First-principles data

When Pb at the P position in ZrP2S6 (space group P42/m, #84) (1/8 substitution) is calculated with PBE0 (remark: doubtful), the computed widest gap near the Fermi level is 2.105 eV. When the CrFe3Ir4 (100) surface (space group I4/mmm, #139) (film thickness 5.6 Å) is calculated with DFT (PBEsol) (remark: doubtful), the net moment is 0.94 μB per atom. We ran r2SCAN meta-GGA on the RbAmO2F2 (11-20) surface (space group R-3m, #166) (film thickness 4.2 Å) and found that its computed band gap is 0.87 eV. We ran PET-OMat-S (machine-learned potential) on Pd5Ni4 (space group Immm) and found that its volume is 13.4 Å³ per atom. When TiMoMn4 (space group F-43m, #216) is calculated with HSE06 hybrid DFT, the density of states within about 0.4 eV of the Fermi level is 0.839 states/eV per atom. We ran sX-LDA on a sheet of CdAlCl4 (space group P-1) (2 layers) and found that its computed band gap is 3.38 eV. We ran HSE06 hybrid DFT on neutral H at an interstitial site in La4Ge3 (space group I-43d, #220) (28-atom supercell) (remark: doubtful) and found that its density of states within about 0.4 eV of the Fermi level is 0.365 states/eV per atom. We ran HSE06 hybrid DFT on Ga substituting for Zn (next to 4 Hf, 4 Y and 3 Zn) in Y2Hf3Zn2 (space group R3m) (1 in 8) and found that its substitution energy is -0.52 eV. We ran r2SCAN meta-GGA on the (110) surface of Y2IrNi (space group Fm-3m) (9.5 Å film) and found that its surface energy is 1.29 J/m². We ran rev-vdW-DF2 on a (110) film of ScPtGaAl (about 12 Å thick (on the ordered crystal's own axes), with Lu for the outermost Sc) and found that its work function is 3.27 eV. We ran r2SCAN+D3(BJ) on Ag4BC23F20 (space group Imm2, #44) and found that its largest spin moment on one atom is 0.135 μB. We ran DFT (PBEsol) on Hf3TaRu4 (space group P4/mmm) and found that its density of states within about 0.4 eV of the Fermi level is 0.603 states/eV per atom. We ran r2SCAN meta-GGA on neutral F at an interstitial site in Lu6RuO12 (space group R-3, #148) (38-atom supercell) (remark: doubtful: a reported test of magnetic order or of stability may not show what is said of it) and found that its largest shift of a host atom is 2.679 Å. We ran DFT (PBEsol) on Cr at the Cd position in cadmium indate (space group I41/amd, #141) (1/4 substitution) (remark: doubtful: the moment doesn't fit the electron count, so bands are partly filled on this k-mesh) and found that its computed widest gap near the Fermi level is 1.075 eV and its computed gap between filled and empty levels is 0.000 eV. When the (010) surface of Pb3SeTe2 (space group C2/c) (6.7 Å film) is calculated with r2SCAN meta-GGA, the mean distance to the nearest neighbour is 3.068 Å, the distance between the film's outermost nuclei is 4.588 Å and the shortest distance between two atoms is 2.995 Å. We ran r2SCAN meta-GGA on Mn at the Sn position in rocksalt tin telluride (space group Fm-3m, #225) (1/16 substitution) and found that its net spin moment of the cell is 5 μB and its largest spin moment on one atom is 4.621 μB. We ran r2SCAN meta-GGA on Au at the Cu position in MgCu2SbS4 (space group I-42m, #121) (1/8 substitution) and found that its lattice constant a is 5.576 Å, its lattice constant c is 11.09 Å, its mean distance from the doped site to its 4 nearest neighbours is 2.678 Å and its change in volume per atom is 1.143 %. We ran DFT (PBEsol) on the sodium nickel oxide (100) surface (space group Pmmn, #59) (film thickness 7.0 Å) (remark: doubtful) and found that its work function is 4.22 eV. When the SrCa8Pd6 (11-20) surface (space group R-3, #148) (film thickness 8.6 Å) is calculated with SCAN+rVV10 (remark: doubtful: it includes the strain energy of another functional's geometry), the surface energy is 0.85 J/m². When As at the N position (next to 1 Ge and 3 Si) in ZrGe2Si3N8 (space group Imm2, #44) (1/16 substitution) is calculated with SCAN+rVV10 (remark: doubtful: it includes the strain energy of another functional's geometry), the substitution energy is 3.97 eV. We ran HSE06 hybrid DFT on the (11-20) surface of HfNbCN (space group P3m1) (7.8 Å film) and found that its computed band gap is 0.00 eV. When the InGa3PAs3 (010) surface (space group P1, #1) (film thickness 6.0 Å) is calculated with r2SCAN+D3(BJ)-ATM, the electron affinity is 4.69 eV. We ran DFT-LDA on the Nb5Al (010) surface (space group Cmmm, #65) (film thickness 6.8 Å) and found that its density of states within about 0.2 eV of the Fermi level is 1.530 states/eV per atom. We ran HSE06 hybrid DFT on Ni at the Al position in monoclinic aluminum niobate (1/6 substitution) and found that its computed gap between filled and empty levels is 2.799 eV, its net spin moment of the cell is 1 μB and its largest spin moment on one atom is 0.921 μB. When the Mg2In3 (10-11) surface (space group R-3m, #166) (film thickness 11.5 Å) is calculated with DFT (PBEsol), the work function is 3.78 eV. When a neutral vacancy on the Sn sublattice in a sheet of LiSnBr3 (20-atom supercell) is calculated with r2SCAN+D3(BJ) (remark: doubtful), the ionization potential is 6.28 eV. When V substituting for Ti in Zr2Ti3Ir (space group R-3m) (1 in 12) is calculated with r2SCAN meta-GGA, the substitution energy is 0.18 eV. We ran HSE06 hybrid DFT on scheelite lutetium orthovanadate and found that its computed widest gap near the Fermi level is 4.332 eV and its computed gap between filled and empty levels is 4.332 eV. When LuVO4 (I41/amd) is measured, the band gap is 3.87 eV (luminescence excitation spectra). We ran DFT (PBEsol) on N substituting for C in Ge5Si2C (space group Cmm2) (1 in 4) and found that its substitution energy is -0.37 eV. When neutral antisite Rb on the Cs sublattice in CsRbLa2O4 (space group P-6m2, #187) (32-atom supercell) is calculated with DD-r2SCANH, the computed widest gap near the Fermi level is 5.629 eV and the computed gap between filled and empty levels is 5.629 eV. When the Ti3Pt2NiGe3 (010) surface (space group Imm2, #44) (film thickness 12.3 Å) is calculated with HSE06 hybrid DFT, the computed smallest direct gap is 0.302 eV. When a neutral vacancy on the Au sublattice (next to 3 Au) in Sr2Au3Ga (space group Pmm2, #25) (24-atom supercell) is calculated with rev-vdW-DF2, the density of states within about 0.4 eV of the Fermi level is 0.514 states/eV per atom.